compound; symmetry; system; measured; functional; remark; result
MgCd2Te3; #156; -; -; PET-OMAD-S (machine-learned potential); -; volume per atom 33.9 Å^3/atom
MgTiCuZn; #216; -; -; PBEsol; -; wavenumber of the lowest-lying optical phonon at the Brillouin zone centre (negative if imaginary) 128.5 1/cm
NaAsCO; #148; -; -; HISS+SOC; -; calculated minimum direct energy gap 2.896 eV
Ca2SrMg; Cmmm; -; -; optB86b-vdW; -; DOS near E_F (about ±0.4 eV) 1.125 states/eV per atom
Fe6SiGe2; P-62m; -; -; WC; doubtful: it includes the strain energy of another functional's geometry; E_form -0.19 eV/atom
Ti2CuGe; P4/mmm; -1% biaxial strain in the (001) plane; -; r²SCAN+rVV10+SOC; -; volume per atom 14.4 Å^3/atom
Ta8Al; #139; ε_biax = +1% in the (001) plane; -; PBEsol; -; wavenumber of the lowest-lying optical phonon at the Brillouin zone centre (negative if imaginary) 56.63 1/cm
B3N2P; #44; ε_biax = -0.5% in the (100) plane; -; SCAN+rVV10; -; volume per atom 7.6 Å^3/atom
La2Rh4NiPdB2; #139; -1.5% strain applied along the [001] axis; -; MACE-MPA-0 (machine-learned potential); -; "strain energy 1.917 meV atom⁻¹; axial stress under uniaxial loading (tensile positive) -2.651 GPa"
Mo2RhAl; #123; -; -; PET-OMAD-S (machine-learned potential); -; volume per atom 14.6 Å^3/atom
InAl2PSb2; #156; -; -; r²SCAN; -; "unit cell dimension a 4.282 Å; c-axis lattice parameter 10.61 Å; crystal density 4.369 g/cc; mean nearest-neighbour (NN) spacing 2.599 Å"
Cd2SeS; P3m1; 1 + 1 superlattice; -; Stillinger-Weber (force field); -; volume per atom 26.2 Å^3/atom
HfO2; #137; +3% strain applied along the [001] axis; unstrained HfO2 (monoclinic, P21/c): band gap 5.7 eV; DD-RSH-CAM; -; calculated electronic band gap 7.38 eV
Ba3Y; #123; -; -; LDA; doubtful; Fermi velocity averaged over the Fermi surface 2.489 10⁵ m/s
SnPb5S2Te4; #8; -; -; PBEsol; doubtful; hole effective mass (harmonic mean over directions) 0.125 mₑ
MgZnGeS4; #82; -; -; vdW-DF-cx; -; electron effective mass 0.27 mₑ
L-Mg2NF; -; at a pressure of 10 GPa; -; PBEsol; -; "wavenumber of the lowest-lying optical phonon at the Brillouin zone centre (negative if imaginary) 114.9 1/cm; mean phonon thermal conductivity κ_ph at a temperature of 300 K 19.20 W m⁻¹ K⁻¹; κ_lat ⊥ c at room temperature 22.11 W m⁻¹ K⁻¹; lattice thermal conductivity κ_L along c at room temperature 13.36 W m⁻¹ K⁻¹; mean phonon thermal conductivity κ_ph at room temperature, excluding phonon-isotope scattering 19.74 W m⁻¹ K⁻¹"
LuAlSi2O7; C2; -; -; r²SCAN; -; "crystal density 5.187 g/cc; mean nearest-neighbour (NN) spacing 1.694 Å; unit cell dimension a 6.452 Å; length of lattice vector b 8.199 Å; c-axis lattice parameter 4.559 Å; conventional unit cell angle β 100.7 °"
Pd3Zn2Al; Cmmm; -; -; vdW-DF-C09; -; E_form -0.74 eV/atom
HgNi; Pm-3m; -1.5% biaxial strain in the (001) plane; unstrained HgNi (P4/mmm): volume 13.98 Å³/atom (diffraction); vdW-DF2; -; volume per atom 17.7 Å^3/atom
MgCd3As8; C222; -; -; PET-OMAD-S (machine-learned potential); -; volume per atom 24.5 Å^3/atom
Sc4PN3; #221; -; -; HISS; doubtful: the cell and its end members may not have kept one structure; energy relative to the composition-weighted average of ScN and ScP in their Fm-3m forms 414.8 meV atom⁻¹
BaCaS2; R-3m; -; -; PBEsol; -; volume per atom 26.8 Å^3/atom
SrRh2Sn2; #69; -; -; HSE06; -; DOS near E_F (about ±0.4 eV) 0.316 states/eV per atom